Simulation summary

compound	symmetry	case	theory	remark	calculated bandgap [eV]	measured
AsNa2O4Tl	I-42m, no. 121	lattice parameters set to Na2TlPO4 values	PBEsol	-	3.00	-
AgCu4NiSn2	Pmm2, no. 25	-	PBEsol	-	0.00	-
C4H5N3O2	P1, no. 1	-2% uniaxial strain parallel to [010]	rVV10	-	2.01	-
AgCrPd2	P4/mmm, no. 123	pressure: 8 GPa	OFR2	-	0.00	-
Cd2Hg3Te5	R3m	-	PBEsol0	doubtful: differences from other cells or methods may come from unequal k-meshes, smearings or other settings	0.68	-
AlAuSc	P-62m, no. 189	-	r²SCAN	-	0.00	-
Cu8In5Ni	Amm2, no. 38	-	PBEsol	-	0.00	-
Ca2Au4AgSn3	P-4m2	on the lattice of Sr2Au4AgSn3	HSE06	-	0.00	-
Al2BiSb	R-3m, no. 166	-	LDA	-	0.00	-
O6Pt3Re	Cmmm, no. 65	lattice parameters set to MnPt3O6 values	r²SCAN	doubtful	0.00	-
AgGaO4Zn2	I-42m, no. 121	pressure: 8 GPa	HSEsol	-	1.55	-
Mo3Ru	P21/m, no. 11	-	SCAN	-	0.00	Mo3Ru (A15, Pm-3n): band gap = 0 eV (a metal, no gap)
CuIn2NaSe4	I-42m, no. 121	-	PBEsol	doubtful: the gap is so narrow that the bands may be crossed or inverted	0.05	-
COS (carbonyl sulfide)	R3m, no. 160	pressure: 4.5 GPa	DD-r²SCANH	-	6.98	-
SnS (tin monosulfide)	P63/mmc, no. 194	-	HSE12s	-	0.00	SnS (Pnma): band gap = 1.01 eV (powder, diffuse reflectance spectroscopy)
ordered CdSe0.5Te0.5	R3m, no. 160	lattice parameters set to Hg2SeTe values	HSE06	-	1.05	-
AgCu2GaTe4	I-42m	-1% biaxial strain in the (001) plane	HSE06	-	0.00	-
GaB2As2Sb	Imm2	+0.5% biaxial strain in the (100) plane	r²SCAN	-	0.00	-
S2Se2TeZn5	C2/m, no. 12	-	PBEsol	-	0.00	-
LiO8P3	C2/m, no. 12	-	HSE06	-	6.73	-
AlKTe2	P42/m, no. 84	-	DD-r²SCANH	-	3.74	-
AlGaTe2	Cm	+1.5% biaxial strain in the (001) plane	DD-r²SCANH	-	1.52	-
SSc2Se2	I41md, no. 109	pressure: 2 GPa	WC	-	1.99	-
AsCdGeP	Pc, no. 7	-	SCAN+rVV10	-	0.50	-